Benchmark for PbLa3I3 (I4132)

Volume. Calculations give 39.77 Å³/atom with r²SCAN and 38.66 Å³/atom with r2SCAN+rVV10. Measurements give 37.55 Å³/atom (293 K, diffraction).